{"compound": "(11-20) high-pressure rhombohedral KO3Cl surface", "system": "5.7 Å film", "experiment": "bulk KO3Cl (P21/m): band gap 8.0 eV (reflection and photoemission yield spectra)", "method": "DFT (r2SCAN)", "computed bandgap [eV]": 6.2}
{"compound": "(0 0 1) MgPb surface", "space_group": "C2/m", "system": "21.4 Å film", "method": "DFT-PBE", "average nearest-neighbor distance ⟨d_NN⟩ [Å]": 3.173, "extent of the slab's atomic coordinates along the surface normal [Å]": 19.18, "minimum atomic pair distance r_min [Å]": 3.160}
{"compound": "TiNbRh5Cu2Al5", "space_group": "P4mm", "method": "SevenNet-0 (machine-learned potential)", "E_form [eV atom⁻¹]": -0.8}
{"compound": "GeCrTe3", "system": "isolated sheet", "method": "DFT-PBEsol", "ionization potential (IP) [eV]": 4.9}
{"compound": "FeCoSi4", "space_group": "R-3m", "method": "MACE-MPA-0 (machine-learned potential)", "E_form [eV atom⁻¹]": -0.4}
{"compound": "NbSnS4", "space_group": "P2/m", "method": "SCAN", "electronic DOS in a window of about ±0.2 eV centered on the Fermi energy [states/eV per atom]": 0.426}
{"compound": "(0 0 1) TaW6 surface", "space_group": "C2/m", "system": "14.0 Å film", "method": "PET-MAD-S 1.6 (machine-learned potential)", "γ_surf [J/m²]": 3.9}
{"compound": "Sc3In2N5", "space_group": "C2/m", "system": "Ti substituting for Sc (site 1 of 2), 16.7% Ti", "method": "SCAN", "total magnetization of the cell [Bohr magnetons]": 0.905, "maximum site-projected spin moment [Bohr magnetons]": 0.631}
{"compound": "(1 0 0) Na4MgTe2Cl2 surface", "space_group": "I4/mmm", "system": "5.9 Å film", "method": "HSEsol", "computed bandgap [eV]": 2.8}
{"compound": "(0 1 0) TiCrO4 surface", "space_group": "Cmmm", "system": "13.0 Å film", "method": "DFT-PBE", "WF [eV]": 6.0}
{"compound": "Al4PAs3", "space_group": "Amm2", "method": "GFN1-xTB (tight binding)", "Voigt–Reuss–Hill shear modulus [GPa]": 30.39, "Hill-averaged Young's modulus [GPa]": 79.45, "maximum phonon frequency at Γ (simulation cell) [cm^-1]": 392.6, "ν_H": 0.307, "Vickers hardness predicted by an empirical model [GPa]": 4.589, "longitudinal sound speed in the polycrystalline material [km s⁻¹]": 5.580}
{"compound": "RuCoSi", "space_group": "P-62m", "method": "PET-OMat-S (machine-learned potential)", "E_form [eV atom⁻¹]": -0.3}
{"compound": "(11-20) Ga2Al2PAs3 surface", "space_group": "R3m", "system": "5.9 Å film", "method": "r2SCAN+rVV10", "remark": "doubtful: it includes the strain energy of another functional's geometry", "γ_surf [J/m²]": 1.0}
{"compound": "AgCu", "system": "film, in (001) orientation,, about 9 Å thick, with Ni for the outermost Ag", "method": "DFT-PBEsol", "net magnetization [μB/atom]": 0.0}
{"compound": "TiSi2O6", "space_group": "C222", "method": "DFT-PBEsol", "cell volume per atom [Å³ per atom]": 16}
{"compound": "24R-silicon carbide", "system": "Si-site Al (site 8 of 8), 12.5% Al", "experiment": "undoped SiC (24-layer polytype, R3m): band gap 2.73 eV (optical)", "method": "GFN1-xTB (tight binding)", "computed widest band gap in the vicinity of the Fermi level [eV]": 1.621, "computed E_gap (HOMO-LUMO) [eV]": 0.000}
{"compound": "(0 0 1) MnFeGaAs surface", "space_group": "P2_1", "system": "14.0 Å film", "method": "DFT-PBEsol", "computed bandgap [eV]": 0.0}
{"compound": "CdHgZn2S4", "space_group": "Pm", "method": "Stillinger-Weber (force field)", "cell volume per atom [Å³ per atom]": 22}
{"compound": "(1 1 0) quaternary Heusler VFeCoSi surface", "system": "8.0 Å film", "method": "DFT-PBE", "remark": "doubtful", "net magnetization [μB/atom]": 0.0}
{"compound": "(0 1 0) In2GaAsSb2 surface", "space_group": "Imm2", "system": "20.2 Å film", "method": "DFT-PBE", "remark": "doubtful: the k-points may have missed a band edge, or a crossing of bands", "CBM depth below vacuum [eV]": 4.5}
{"compound": "Ti9WGe6", "space_group": "Amm2", "system": "neutral Ge vacancy (site 4 of 4), 32-atom cell, from the pure elements", "method": "DFT (r2SCAN)", "remark": "doubtful: it includes the strain energy of another functional's geometry", "formation energy [eV]": 3.8}
{"compound": "Al4SeS3", "space_group": "P3m1", "system": "neutral Al vacancy (site 3 of 4), 32-atom cell", "method": "PBE+D3(BJ)", "remark": "doubtful", "total magnetization of the cell [Bohr magnetons]": 0.119, "maximum site-projected spin moment [Bohr magnetons]": 0.006}
{"compound": "Al8As3PSb4", "space_group": "R3m", "method": "PBE+D3(BJ)", "m_e* [m0]": 0.13}
{"compound": "SrHfTa2O8", "space_group": "Cm", "method": "DFT-PBE", "remark": "doubtful: it includes the strain energy of another functional's geometry", "E_form [eV atom⁻¹]": -3.1}
{"compound": "(1 0 0) hafnium silicon selenide surface", "space_group": "P4/nmm", "system": "7.2 Å film", "method": "DFT-PBEsol", "CBM depth below vacuum [eV]": 4.6}
{"compound": "cubic Ag2O", "space_group": "Pn-3m", "system": "Cl substituting for O, 1 in 8", "method": "SevenNet-0 (machine-learned potential)", "substitution energy [eV]": 0.8}
{"compound": "(1 1 0) RuTi surface", "space_group": "Pm-3m", "system": "10.7 Å film", "method": "DFT (LDA)", "electronic DOS in a window of about ±0.2 eV centered on the Fermi energy [states/eV per atom]": 0.673}
{"compound": "TiNbRu2", "space_group": "P4/mmm", "method": "DFT-PBE", "cell volume per atom [Å³ per atom]": 15}
{"compound": "CoCrSi2", "space_group": "P2_1", "method": "PET-OMat-S (machine-learned potential)", "cell volume per atom [Å³ per atom]": 12}
{"compound": "(11-20) CdBe4S3Se2 surface", "space_group": "R3m", "system": "5.4 Å film", "method": "DFT (r2SCAN)", "γ_surf [J/m²]": 0.4}
{"compound": "Bi2Sb2STe5", "space_group": "Pm", "method": "PET-OMAD-S+D3(BJ) (machine-learned potential)", "cell volume per atom [Å³ per atom]": 29}
{"compound": "(1 1 0) AgTaS3 surface", "space_group": "Cmcm", "system": "6.5 Å film", "method": "WC", "remark": "doubtful: it includes the strain energy of another functional's geometry", "γ_surf [J/m²]": 0.9}